Relaxed structures from a DFT study of B on O's site in ZnO (P63mc)

They can include metastable forms and reference structures, such as a clean host or a free molecule. Learned potentials proposed many of the starting structures, and made any amorphous part.

A periodic cell (BO69Zn70, charge +5), relaxed in r2SCAN with forces of up to 0.13 eV/Å left:
140
Lattice="9.7064 5.604 -5.2116 3.2355 11.208 5.2116 11.3242 -2.802 5.2116" pbc="T T T"
O 8.112 4.652 -3.285
O 11.343 4.735 -3.263
Zn 6.495 3.678 -2.633
Zn 9.728 3.738 -2.629
Zn 7.751 6.338 -2.524
Zn 11.632 6.426 -2.515
O 1.577 0.885 -0.666
O 6.45 3.751 -0.655
O 9.689 3.771 -0.669
O 8.101 6.546 -0.666
O 11.346 6.583 -0.657
O 14.522 6.592 -0.651
O 11.351 12.055 -0.683
O 16.143 3.742 -0.645
O 12.912 3.78 -0.6
O 9.757 9.331 -0.646
O 14.577 12.112 -0.575
Zn 3.266 1.711 -0.472
O 12.998 9.323 -0.343
O 3 3.685 -0.088
Zn 17.76 4.681 -0.05
Zn 6.512 1.895 -0.011
Zn 9.677 1.914 -0.029
Zn 12.913 1.934 0.029
Zn 4.929 4.716 0.048
Zn 8.09 4.669 0.013
Zn 11.269 4.691 0.003
Zn 14.553 4.696 -0.017
Zn 6.468 7.465 0.027
Zn 9.702 7.464 0.009
Zn 8.084 10.22 0.035
Zn 12.946 13.03 0.021
Zn 16.169 7.501 0.065
Zn 11.333 10.269 0.124
Zn 12.933 7.418 0.178
Zn 14.663 10.338 0.239
B 2.464 3.485 1.189
O 1.657 4.448 1.746
O 2.838 2.327 1.864
O 14.592 4.739 1.945
O 17.796 4.696 1.933
O 19.429 7.459 1.95
O 9.766 13.055 1.943
O 4.816 -0.925 1.981
O 6.482 1.937 1.963
O 9.659 1.941 1.951
O 16.238 1.898 1.981
O 4.937 4.67 2.006
O 8.126 4.719 1.962
O 11.291 4.73 1.956
O 6.498 7.453 1.978
O 9.71 7.48 1.956
O 16.199 7.498 2.02
O 8.115 10.23 1.989
O 17.784 10.284 2.047
O 12.977 13.083 1.992
O 12.936 1.928 2.131
O 12.943 7.462 2.097
O 11.338 10.265 2.058
O 16.181 13.068 2.052
Zn 14.586 0.971 2.183
O 14.584 10.283 2.165
Zn 11.231 0.96 2.437
Zn 12.941 3.912 2.522
Zn 8.113 0.946 2.587
Zn 9.715 3.785 2.633
Zn 16.151 3.774 2.586
Zn 17.801 6.541 2.624
Zn 6.511 9.301 2.639
Zn 19.378 9.351 2.639
Zn 8.211 12.077 2.557
Zn 11.375 12.141 2.628
Zn 16.169 14.916 2.635
Zn 5.181 0.786 2.692
Zn 6.617 3.77 2.673
Zn 4.921 6.563 2.68
Zn 8.115 6.565 2.655
Zn 11.29 6.566 2.674
Zn 14.59 6.577 2.674
Zn 21.044 6.915 2.73
Zn 9.727 9.31 2.663
Zn 12.947 9.334 2.713
Zn 16.205 9.333 2.732
Zn 17.775 12.13 2.728
Zn 14.559 12.166 2.714
Zn 3.807 3.713 3.12
O 9.633 -1.919 4.548
O 11.217 0.922 4.502
O 12.939 3.899 4.52
Zn 11.26 -0.972 4.621
O 8.027 0.941 4.562
Zn 12.715 2.062 4.638
O 9.687 3.744 4.603
O 16.181 3.707 4.562
O 6.455 3.752 4.628
O 8.077 6.532 4.617
O 14.582 6.544 4.628
O 17.821 6.503 4.581
O 11.291 6.561 4.633
O 3.229 9.283 4.577
O 6.474 9.322 4.612
O 9.704 9.325 4.625
O 19.428 9.288 4.614
O 8.169 12.116 4.565
O 11.327 12.148 4.593
O 21.029 12.083 4.569
O 12.94 9.333 4.682
O 16.201 9.329 4.717
O 14.56 12.157 4.704
O 17.783 12.139 4.754
Zn 9.62 1.881 5.183
Zn 11.272 4.714 5.232
Zn 14.602 4.686 5.213
Zn 12.94 7.443 5.224
Zn 16.214 7.425 5.236
Zn 4.833 10.208 5.173
Zn 8.091 10.241 5.208
Zn 21.067 10.223 5.184
Zn 11.31 10.284 5.211
Zn 14.554 10.264 5.242
Zn 22.644 13.022 5.152
Zn 19.481 13.094 5.166
Zn 8.087 4.688 5.28
Zn 6.481 7.465 5.28
Zn 9.674 7.471 5.269
Zn 17.842 10.226 5.257
O 11.34 4.573 7.201
O 14.627 4.615 7.178
O 12.941 7.395 7.206
O 16.21 7.403 7.209
O 11.271 10.294 7.197
O 9.682 7.423 7.252
O 14.525 10.246 7.287
O 17.837 10.269 7.347
Zn 12.834 9.26 7.725
Zn 16.174 9.261 7.681
Zn 13.01 3.833 7.806
Zn 11.313 6.478 7.803
Zn 14.579 6.501 7.813
Zn 9.696 9.291 7.803

A periodic cell (BO69Zn70, charge +4, atomic moments summing to 0.6 μB), relaxed in r2SCAN with forces of up to 0.14 eV/Å left:
140
Lattice="9.7064 5.604 -5.2116 3.2355 11.208 5.2116 11.3242 -2.802 5.2116" pbc="T T T"
O 8.119 4.692 -3.259
O 11.318 4.76 -3.244
Zn 6.506 3.729 -2.622
Zn 9.722 3.742 -2.613
Zn 8.002 6.488 -2.586
Zn 11.247 6.578 -2.623
O 8.104 6.547 -0.66
O 11.314 6.581 -0.695
O 14.511 6.593 -0.676
O 9.741 9.31 -0.698
O 11.348 12.073 -0.674
O 1.537 0.888 -0.64
O 6.452 3.747 -0.643
O 9.696 3.757 -0.647
O 12.923 3.767 -0.584
O 16.152 3.753 -0.636
Zn 3.267 1.645 -0.544
O 12.972 9.354 -0.329
O 3.044 3.624 -0.112
Zn 6.513 1.888 -0.005
Zn 9.692 1.909 0.024
Zn 4.939 4.718 0.048
Zn 8.095 4.678 0.005
Zn 11.286 4.708 -0.013
Zn 14.559 4.715 -0.021
Zn 17.765 4.686 -0.031
Zn 6.479 7.47 0.008
Zn 9.699 7.468 0.037
Zn 16.141 7.498 0.026
Zn 8.104 10.221 -0.014
Zn 12.946 13.035 0.025
Zn 12.911 1.922 0.059
Zn 12.91 7.42 0.098
Zn 11.269 10.271 0.093
Zn 14.662 10.339 0.226
B 2.583 3.371 1.186
O 1.772 4.311 1.814
O 2.994 2.22 1.851
O 4.802 -0.894 1.99
O 6.449 1.929 1.968
O 9.666 1.912 1.999
O 16.209 1.885 1.991
O 4.928 4.71 2.008
O 8.117 4.707 1.967
O 11.302 4.719 1.955
O 14.606 4.721 1.951
O 17.829 4.684 1.954
O 19.483 7.426 1.972
O 6.513 7.475 1.97
O 9.717 7.477 1.983
O 12.941 7.46 2.039
O 16.199 7.491 1.994
O 8.12 10.229 1.955
O 11.316 10.278 2.036
O 9.777 13.091 1.951
O 12.972 13.086 1.993
O 17.813 10.272 2.055
O 16.185 13.095 2.054
Zn 14.58 0.948 2.235
O 12.921 1.907 2.157
O 14.59 10.29 2.153
Zn 11.226 0.9 2.527
Zn 12.954 3.89 2.526
Zn 8.234 12.072 2.524
Zn 4.966 0.911 2.609
Zn 8.068 0.946 2.609
Zn 9.717 3.775 2.631
Zn 16.189 3.768 2.591
Zn 17.807 6.547 2.6
Zn 21.024 6.454 2.588
Zn 14.584 6.575 2.645
Zn 6.508 9.327 2.629
Zn 12.932 9.333 2.648
Zn 11.373 12.144 2.643
Zn 16.145 14.964 2.646
Zn 6.581 3.765 2.663
Zn 4.926 6.612 2.664
Zn 8.114 6.554 2.656
Zn 11.309 6.559 2.668
Zn 9.72 9.315 2.666
Zn 16.212 9.325 2.708
Zn 19.413 9.307 2.65
Zn 17.772 12.13 2.729
Zn 14.565 12.179 2.707
Zn 3.66 3.929 3.117
O 12.946 3.857 4.537
O 8.193 12.088 4.538
O 9.675 -1.884 4.6
O 11.238 0.891 4.57
O 8.034 0.951 4.584
O 9.699 3.746 4.607
O 16.177 3.711 4.57
O 6.462 3.765 4.625
O 4.875 6.521 4.626
O 8.085 6.536 4.624
O 14.574 6.548 4.61
O 17.809 6.516 4.567
O 11.31 6.555 4.632
O 3.22 9.288 4.584
O 6.475 9.332 4.605
O 9.715 9.318 4.629
O 12.934 9.334 4.623
O 19.43 9.31 4.632
O 11.343 12.148 4.608
O 21.03 12.114 4.576
Zn 12.751 2.016 4.703
O 16.203 9.328 4.691
O 14.564 12.167 4.687
O 17.777 12.131 4.758
Zn 11.27 -0.962 5.102
Zn 9.628 1.892 5.207
Zn 11.288 4.707 5.237
Zn 14.597 4.694 5.209
Zn 16.206 7.434 5.236
Zn 12.946 7.47 5.228
Zn 4.832 10.2 5.201
Zn 8.103 10.225 5.232
Zn 11.325 10.277 5.227
Zn 14.549 10.267 5.205
Zn 21.073 10.254 5.189
Zn 22.644 13.046 5.18
Zn 19.46 13.106 5.175
Zn 8.094 4.686 5.285
Zn 6.489 7.472 5.283
Zn 9.694 7.464 5.28
Zn 17.826 10.222 5.273
O 11.338 4.601 7.207
O 14.597 4.618 7.182
O 12.934 7.439 7.213
O 16.191 7.411 7.212
O 11.289 10.288 7.212
O 14.516 10.25 7.207
O 9.671 7.45 7.261
O 17.817 10.239 7.384
Zn 16.093 9.267 7.736
Zn 12.98 3.818 7.821
Zn 11.309 6.511 7.806
Zn 14.552 6.51 7.82
Zn 9.677 9.336 7.806
Zn 12.882 9.309 7.804

A periodic cell (BO69Zn70, charge +3), relaxed in r2SCAN:
140
Lattice="9.7064 5.604 -5.2116 3.2355 11.208 5.2116 11.3242 -2.802 5.2116" pbc="T T T"
O 8.462 4.676 -3.393
O 10.887 4.675 -3.39
Zn 11.058 6.745 -2.654
Zn 8.371 6.752 -2.672
Zn 6.476 3.701 -2.63
Zn 9.777 3.282 -2.115
O 6.539 3.748 -0.687
O 8.148 6.521 -0.724
O 11.299 6.52 -0.707
O 9.728 9.293 -0.679
O 1.579 1.021 -0.621
O 12.916 3.742 -0.639
O 16.172 3.743 -0.621
O 14.536 6.522 -0.618
O 17.76 6.555 -0.579
O 12.949 9.31 -0.626
O 11.342 12.142 -0.628
O 9.73 3.697 -0.342
O 12.921 15.14 -0.131
Zn 3.255 1.909 0.008
Zn 6.474 1.88 0.001
Zn 12.908 1.862 0.041
Zn 4.905 4.658 0.003
Zn 14.554 4.674 0.043
Zn 17.763 4.705 0.028
Zn 6.527 7.437 -0.041
Zn 12.915 7.442 0.011
Zn 9.72 7.458 0.044
Zn 11.329 10.242 -0.026
Zn 14.559 10.243 0.009
Zn 8.132 10.256 -0.038
Zn 12.946 12.983 0.026
Zn 8.078 4.72 0.055
Zn 11.373 4.725 0.087
Zn 16.13 7.465 0.056
Zn 9.702 1.739 0.2
B 12.909 15.653 1.177
O 6.494 7.421 1.943
O 8.136 10.284 1.948
O 4.793 -0.918 1.955
O 3.106 1.809 1.979
O 6.405 1.856 1.973
O 12.952 1.857 2.009
O 16.255 1.876 1.958
O 1.603 4.612 1.999
O 4.851 4.635 1.977
O 8.082 4.646 2.009
O 14.605 4.647 2.017
O 17.925 4.61 2
O 11.349 4.662 2.04
O 9.714 7.437 1.998
O 12.946 7.418 1.997
O 16.172 7.41 2.036
O 19.446 7.403 1.997
O 11.341 10.224 1.954
O 14.572 10.207 1.988
O 17.802 10.238 2.002
O 12.95 12.983 1.996
O 9.764 13.078 1.968
O 16.134 13.071 1.979
O 9.696 1.823 2.126
Zn 6.569 9.278 2.515
Zn 4.775 0.95 2.627
Zn 14.607 0.961 2.6
Zn 3.241 3.698 2.612
Zn 6.469 3.71 2.641
Zn 9.714 3.729 2.635
Zn 12.975 3.72 2.638
Zn 16.253 3.741 2.616
Zn 21.04 6.396 2.552
Zn 4.886 6.498 2.602
Zn 8.098 6.505 2.638
Zn 17.808 6.504 2.623
Zn 9.722 9.313 2.6
Zn 12.944 9.285 2.613
Zn 16.197 9.284 2.627
Zn 19.426 9.284 2.602
Zn 11.3 12.043 2.63
Zn 14.596 12.032 2.63
Zn 8.11 12.146 2.59
Zn 17.772 12.101 2.605
Zn 16.279 14.865 2.646
Zn 8.009 0.945 2.666
Zn 11.354 0.927 2.705
Zn 11.329 6.525 2.674
Zn 14.55 6.505 2.695
O 6.564 9.275 4.529
O 20.928 12.09 4.538
O 9.747 -1.753 4.599
O 14.603 0.951 4.577
O 6.469 3.718 4.611
O 9.719 3.718 4.61
O 12.967 3.719 4.614
O 16.216 3.72 4.588
O 4.848 6.54 4.586
O 8.091 6.504 4.605
O 17.813 6.519 4.612
O 9.725 9.334 4.575
O 12.941 9.34 4.602
O 16.192 9.322 4.614
O 19.42 9.324 4.58
O 17.743 12.142 4.582
O 8.084 12.157 4.572
O 11.334 12.151 4.598
O 14.533 12.152 4.593
O 11.347 0.893 4.677
O 11.33 6.538 4.654
O 14.562 6.539 4.716
Zn 5.093 10.375 4.816
Zn 22.393 13.208 4.781
Zn 9.701 1.853 5.219
Zn 12.979 1.854 5.23
Zn 8.1 4.631 5.233
Zn 11.338 4.644 5.212
Zn 14.596 4.613 5.21
Zn 6.485 7.425 5.219
Zn 9.686 7.471 5.21
Zn 16.229 7.472 5.24
Zn 21.033 10.234 5.203
Zn 8.145 10.295 5.191
Zn 11.321 10.273 5.221
Zn 14.577 10.266 5.19
Zn 17.815 10.27 5.207
Zn 19.334 13.085 5.202
Zn 12.916 7.502 5.257
Zn 11.337 -0.902 5.459
O 11.333 4.633 7.191
O 14.569 4.649 7.236
O 9.646 7.494 7.192
O 11.281 10.296 7.199
O 14.564 10.31 7.165
O 17.83 10.297 7.189
O 12.91 7.511 7.334
O 16.213 7.49 7.316
Zn 14.555 6.534 7.484
Zn 11.224 6.489 7.736
Zn 12.934 3.684 7.814
Zn 9.673 9.36 7.822
Zn 16.183 9.441 7.79
Zn 12.939 9.473 7.804

A periodic cell (BO35Zn36, charge +4, atomic moments summing to 0.6 μB), relaxed in r2SCAN:
72
Lattice="9.7064 0 0 4.8532 8.406 0 0 0 10.4233" pbc="T T T"
O 4.852 6.798 0.003
Zn 4.856 4.651 0.098
B 4.839 7.278 1.318
O 3.172 1.813 1.96
O 6.535 1.812 1.956
O 8.068 4.684 1.965
O 11.351 4.678 1.963
O 6.044 7.479 1.991
O 9.711 7.478 1.956
O 13.323 7.488 1.959
O 4.861 4.632 2.076
Zn 1.589 0.956 2.639
Zn 4.853 0.952 2.586
Zn 8.116 0.959 2.639
Zn 3.202 3.666 2.622
Zn 6.518 3.659 2.622
Zn 9.71 3.882 2.623
Zn 8.118 6.526 2.574
Zn 11.31 6.524 2.572
Zn 4.89 6.078 3.277
O 4.857 0.976 4.538
O 9.706 3.798 4.544
O 8.039 6.596 4.519
O 11.378 6.593 4.517
O 1.6 0.973 4.568
O 8.108 0.971 4.566
O 3.242 3.771 4.577
O 6.468 3.771 4.578
O 4.86 6.562 5.061
Zn 9.713 7.508 5.118
Zn 3.252 1.895 5.196
Zn 6.461 1.894 5.201
Zn 9.707 1.95 5.195
Zn 8.075 4.712 5.196
Zn 11.341 4.712 5.195
Zn 6.575 7.59 5.33
Zn 12.849 7.583 5.319
Zn 4.854 4.453 5.407
O 9.704 7.531 7.088
O 3.253 1.937 7.162
O 6.452 1.936 7.166
O 9.705 1.94 7.153
O 8.083 4.684 7.16
O 11.327 4.683 7.16
O 4.854 4.672 7.339
Zn 4.85 6.57 7.356
O 6.505 7.549 7.383
O 12.901 7.549 7.364
Zn 8.19 6.52 7.749
Zn 11.223 6.522 7.749
Zn 4.851 0.972 7.773
Zn 1.624 1.102 7.764
Zn 8.082 1.093 7.764
Zn 9.704 3.791 7.81
Zn 3.198 3.764 7.883
Zn 6.506 3.762 7.884
O 4.854 0.971 9.759
O 1.609 1.05 9.791
O 8.1 1.053 9.789
O 3.261 3.807 9.85
O 9.707 3.77 9.808
O 8.151 6.527 9.752
O 11.259 6.525 9.752
Zn 6.609 7.569 9.835
O 6.452 3.808 9.851
Zn 12.788 7.577 9.873
Zn 3.273 1.922 10.408
Zn 6.436 1.924 10.404
Zn 9.708 1.939 10.357
Zn 8.093 4.69 10.415
Zn 11.326 4.686 10.414
Zn 9.705 7.539 10.403

A periodic cell (BO35Zn36, charge +5), relaxed in HSE06:
72
Lattice="9.7064 0 0 4.8532 8.406 0 0 0 10.4233" pbc="T T T"
O 4.86 6.841 0.013
Zn 4.858 4.681 0.078
B 4.85 7.325 1.314
O 3.175 1.836 1.938
O 6.529 1.838 1.937
O 8.06 4.701 1.944
O 11.351 4.701 1.943
O 9.706 7.494 1.947
O 6.049 7.521 1.983
O 13.343 7.527 1.954
O 4.854 4.655 2.058
Zn 8.109 6.538 2.545
Zn 11.304 6.538 2.546
Zn 4.852 0.975 2.561
Zn 3.202 3.686 2.604
Zn 6.502 3.684 2.605
Zn 9.705 4.146 2.701
Zn 1.871 0.78 2.763
Zn 7.835 0.781 2.759
Zn 4.866 6.072 3.262
O 4.859 1.005 4.51
O 8.043 6.625 4.483
O 11.377 6.625 4.482
O 1.61 0.98 4.612
O 8.105 0.98 4.608
O 3.249 3.798 4.555
O 6.464 3.799 4.558
O 9.71 3.815 4.554
O 4.857 6.569 5.03
Zn 9.711 7.545 5.111
Zn 3.277 1.94 5.21
Zn 6.441 1.94 5.212
Zn 9.711 1.97 5.209
Zn 8.056 4.744 5.191
Zn 11.365 4.745 5.191
Zn 6.567 7.566 5.343
Zn 12.853 7.567 5.34
Zn 4.856 4.477 5.407
O 8.066 4.724 7.141
O 11.348 4.725 7.14
O 9.708 7.553 7.076
O 3.272 1.965 7.158
O 6.437 1.964 7.16
O 9.706 1.963 7.183
O 4.855 4.691 7.325
Zn 4.852 6.573 7.361
O 6.5 7.551 7.367
O 12.913 7.552 7.362
Zn 1.66 1.095 7.699
Zn 8.048 1.092 7.704
Zn 9.707 3.865 7.728
Zn 8.196 6.55 7.745
Zn 11.222 6.553 7.746
Zn 4.854 0.988 7.787
Zn 3.205 3.789 7.874
Zn 6.502 3.788 7.874
O 1.634 1.061 9.743
O 8.081 1.063 9.746
O 9.709 3.841 9.748
O 8.149 6.559 9.743
O 11.272 6.559 9.744
O 4.857 0.991 9.77
O 3.264 3.832 9.842
O 6.452 3.833 9.842
Zn 6.611 7.592 9.828
Zn 9.711 1.98 9.924
Zn 12.804 7.595 9.853
Zn 3.271 1.949 10.372
Zn 6.443 1.951 10.372
Zn 8.09 4.717 10.382
Zn 11.331 4.716 10.381
Zn 9.711 7.554 10.383

A periodic cell (BO35Zn36, charge +4, net moment 1 μB), relaxed in HSE06:
72
Lattice="9.7064 0 0 4.8532 8.406 0 0 0 10.4233" pbc="T T T"
O 3.001 3.598 0.011
Zn 4.87 4.68 0.1
B 2.583 3.367 1.316
O 6.453 1.875 1.969
O 3.013 2.234 1.995
O 11.506 4.315 1.96
O 8.164 4.648 1.96
O 12.942 7.447 1.967
O 9.709 7.466 1.965
O 6.489 7.551 1.966
O 4.886 4.686 2.08
Zn 4.898 0.907 2.588
Zn 7.959 0.853 2.622
Zn 6.556 3.736 2.617
Zn 8.078 6.531 2.595
Zn 4.895 6.604 2.619
Zn 11.332 6.562 2.58
Zn 1.617 0.929 2.656
Zn 9.698 3.738 2.65
Zn 3.645 3.923 3.26
O 4.786 0.945 4.528
O 8.04 0.905 4.538
O 8.052 6.516 4.547
O 11.301 6.475 4.523
O 1.587 0.932 4.578
O 6.437 3.723 4.575
O 9.689 3.709 4.57
O 4.827 6.519 4.577
O 3.226 3.724 5.047
Zn 9.671 7.448 5.137
Zn 9.641 1.831 5.191
Zn 6.436 1.863 5.2
Zn 8.058 4.666 5.205
Zn 6.453 7.446 5.205
Zn 12.919 7.443 5.2
Zn 3.196 1.729 5.332
Zn 11.19 4.702 5.316
Zn 5.042 4.782 5.4
O 9.654 7.439 7.104
O 9.639 1.831 7.151
O 6.445 1.863 7.162
O 8.017 4.653 7.169
O 6.421 7.416 7.169
O 12.925 7.451 7.163
Zn 3.209 3.724 7.338
O 4.848 4.666 7.324
O 3.187 1.804 7.384
O 11.243 4.659 7.361
Zn 1.476 0.839 7.753
Zn 4.913 0.851 7.75
Zn 8.029 0.899 7.792
Zn 9.562 3.666 7.754
Zn 8.052 6.515 7.791
Zn 11.284 6.619 7.75
Zn 6.458 3.692 7.876
Zn 4.809 6.547 7.878
O 1.517 0.883 9.777
O 4.886 0.889 9.754
O 8.05 0.913 9.794
Zn 3.216 1.7 9.832
O 6.396 3.722 9.848
O 9.61 3.677 9.777
O 4.805 6.481 9.849
O 8.059 6.523 9.779
O 11.301 6.593 9.754
Zn 11.155 4.748 9.883
Zn 9.641 1.832 10.287
Zn 6.452 1.859 10.412
Zn 8.024 4.672 10.404
Zn 6.44 7.42 10.409
Zn 9.657 7.448 10.407
Zn 12.926 7.463 10.411

A periodic cell (BO35Zn36, charge +3), relaxed in HSE06 with forces of up to 0.10 eV/Å left:
72
Lattice="9.7064 0 0 4.8532 8.406 0 0 0 10.4233" pbc="T T T"
Zn 4.856 4.673 0.081
Zn 9.709 1.964 0.176
B 4.834 7.288 1.295
O 6.036 7.493 1.949
O 9.722 7.491 1.943
O 13.328 7.499 1.935
O 3.165 1.821 1.963
O 6.543 1.822 1.96
O 8.095 4.683 1.964
O 11.329 4.685 1.963
O 4.859 4.636 2.066
Zn 1.414 1.127 2.543
Zn 8.289 1.125 2.542
Zn 9.713 3.665 2.528
Zn 4.854 0.968 2.582
Zn 3.191 3.677 2.604
Zn 6.526 3.673 2.604
Zn 8.177 6.5 2.592
Zn 11.299 6.518 2.574
Zn 4.894 6.117 3.219
O 1.598 1.003 4.502
O 4.856 1.002 4.542
O 8.113 1.004 4.502
O 9.709 3.814 4.49
O 8.058 6.612 4.523
O 11.366 6.612 4.517
O 3.241 3.795 4.568
O 6.472 3.798 4.568
O 4.86 6.576 5.007
Zn 9.716 7.544 5.136
Zn 3.229 1.91 5.172
Zn 6.484 1.911 5.173
Zn 9.71 1.971 5.172
Zn 8.102 4.719 5.18
Zn 11.32 4.722 5.173
Zn 6.569 7.631 5.261
Zn 12.856 7.628 5.253
Zn 4.855 4.486 5.379
O 9.706 1.961 7.123
O 11.322 4.711 7.149
O 9.704 7.55 7.106
O 3.243 1.951 7.151
O 6.461 1.953 7.152
O 8.092 4.711 7.154
O 4.853 4.707 7.31
Zn 4.851 6.607 7.305
O 6.503 7.579 7.304
O 12.907 7.58 7.299
Zn 8.159 6.556 7.732
Zn 11.252 6.556 7.727
Zn 4.851 1.003 7.77
Zn 1.608 1.115 7.781
Zn 8.096 1.115 7.778
Zn 9.707 3.797 7.821
Zn 3.2 3.786 7.853
Zn 6.504 3.786 7.855
O 8.136 6.554 9.743
O 11.274 6.551 9.735
O 4.855 0.995 9.764
O 1.585 1.083 9.784
O 8.123 1.089 9.781
O 3.261 3.827 9.829
O 6.452 3.831 9.831
O 9.71 3.759 9.806
Zn 6.629 7.624 9.946
Zn 12.77 7.633 9.944
Zn 3.257 1.943 10.41
Zn 6.452 1.946 10.407
Zn 8.105 4.701 10.41
Zn 11.317 4.701 10.409
O 4.843 6.811 10.406
Zn 9.708 7.55 10.388

A periodic cell (BO35Zn36, charge +5), relaxed in DD-RSH-CAM with forces of up to 0.13 eV/Å left:
72
Lattice="9.7064 0 0 4.8532 8.406 0 0 0 10.4233" pbc="T T T"
O 4.86 6.852 0.027
Zn 4.858 4.676 0.094
B 4.851 7.332 1.315
O 3.174 1.833 1.948
O 6.53 1.834 1.946
O 8.069 4.7 1.949
O 11.346 4.702 1.948
O 6.037 7.522 1.988
O 9.707 7.492 1.954
O 13.358 7.528 1.961
O 4.855 4.658 2.071
Zn 8.116 6.53 2.545
Zn 11.3 6.532 2.546
Zn 4.852 0.977 2.56
Zn 3.205 3.69 2.601
Zn 6.503 3.688 2.601
Zn 9.708 4.146 2.713
Zn 1.874 0.779 2.773
Zn 7.833 0.78 2.77
Zn 4.867 6.099 3.254
O 4.858 1 4.51
O 8.043 6.623 4.481
O 11.375 6.623 4.481
O 1.609 0.973 4.621
O 8.105 0.974 4.618
O 3.248 3.797 4.554
O 6.463 3.799 4.555
O 9.709 3.812 4.563
O 4.857 6.557 5.042
Zn 9.711 7.545 5.12
Zn 3.277 1.941 5.209
Zn 6.438 1.942 5.208
Zn 9.71 1.966 5.225
Zn 8.052 4.74 5.196
Zn 11.367 4.741 5.195
Zn 6.566 7.559 5.343
Zn 12.853 7.559 5.339
Zn 4.855 4.478 5.398
O 8.062 4.728 7.144
O 11.353 4.73 7.144
O 9.709 7.549 7.085
O 3.275 1.968 7.155
O 6.436 1.967 7.154
O 9.706 1.963 7.2
O 4.855 4.685 7.313
Zn 4.853 6.565 7.323
O 6.499 7.547 7.368
O 12.916 7.546 7.361
Zn 1.669 1.09 7.69
Zn 8.038 1.085 7.693
Zn 9.707 3.875 7.717
Zn 4.855 0.992 7.789
Zn 8.192 6.553 7.75
Zn 11.228 6.555 7.753
Zn 3.213 3.79 7.878
Zn 6.496 3.789 7.879
O 1.634 1.062 9.718
O 8.077 1.063 9.72
O 9.71 3.85 9.732
O 8.142 6.569 9.745
O 11.278 6.567 9.748
O 4.856 0.993 9.776
O 3.263 3.83 9.85
Zn 6.596 7.594 9.814
Zn 12.817 7.598 9.843
Zn 9.709 1.987 9.86
O 6.453 3.831 9.851
Zn 3.262 1.943 10.375
Zn 6.448 1.946 10.375
Zn 8.093 4.723 10.38
Zn 11.329 4.72 10.379
Zn 9.71 7.551 10.382

A periodic cell (BO35Zn36, charge +4, net moment 1 μB), relaxed in DD-RSH-CAM:
72
Lattice="9.7064 0 0 4.8532 8.406 0 0 0 10.4233" pbc="T T T"
O 2.994 3.593 0.024
Zn 4.871 4.681 0.112
B 2.578 3.364 1.317
O 6.449 1.87 1.973
O 3.011 2.246 1.998
O 11.515 4.308 1.963
O 8.162 4.651 1.966
O 12.935 7.447 1.971
O 6.492 7.548 1.971
O 9.709 7.466 1.973
O 4.883 4.684 2.091
Zn 7.93 0.837 2.641
Zn 4.9 0.906 2.591
Zn 6.551 3.735 2.612
Zn 8.075 6.529 2.594
Zn 4.891 6.601 2.615
Zn 11.333 6.565 2.584
Zn 1.649 0.911 2.675
Zn 9.7 3.775 2.669
Zn 3.626 3.914 3.253
O 4.787 0.943 4.529
O 8.056 6.518 4.547
O 11.301 6.477 4.525
O 1.599 0.933 4.591
O 8.038 0.903 4.55
O 6.438 3.724 4.571
O 9.695 3.718 4.584
O 4.829 6.518 4.574
O 3.235 3.73 5.056
Zn 9.67 7.447 5.148
Zn 9.644 1.833 5.19
Zn 6.435 1.868 5.205
Zn 8.054 4.667 5.206
Zn 6.452 7.442 5.206
Zn 12.923 7.439 5.206
Zn 3.204 1.735 5.337
Zn 11.199 4.707 5.322
Zn 5.042 4.782 5.395
O 9.657 7.441 7.112
O 9.638 1.831 7.153
O 6.438 1.866 7.165
O 8.012 4.655 7.168
O 6.421 7.411 7.168
O 12.923 7.442 7.168
Zn 3.218 3.73 7.309
O 4.854 4.67 7.315
O 3.192 1.812 7.389
O 11.251 4.66 7.365
Zn 1.485 0.837 7.737
Zn 9.564 3.675 7.738
Zn 4.91 0.851 7.758
Zn 8.021 0.894 7.773
Zn 8.052 6.515 7.795
Zn 11.283 6.616 7.759
Zn 6.455 3.697 7.881
Zn 4.812 6.543 7.883
O 1.522 0.879 9.75
O 4.878 0.89 9.756
O 8.036 0.905 9.776
Zn 3.21 1.711 9.821
O 9.608 3.683 9.751
O 8.059 6.523 9.785
O 11.297 6.585 9.757
O 6.397 3.723 9.855
Zn 11.162 4.737 9.875
O 4.807 6.482 9.856
Zn 9.636 1.829 10.198
Zn 6.449 1.856 10.411
Zn 8.03 4.669 10.405
Zn 6.441 7.427 10.41
Zn 9.66 7.449 10.407
Zn 12.922 7.461 10.41
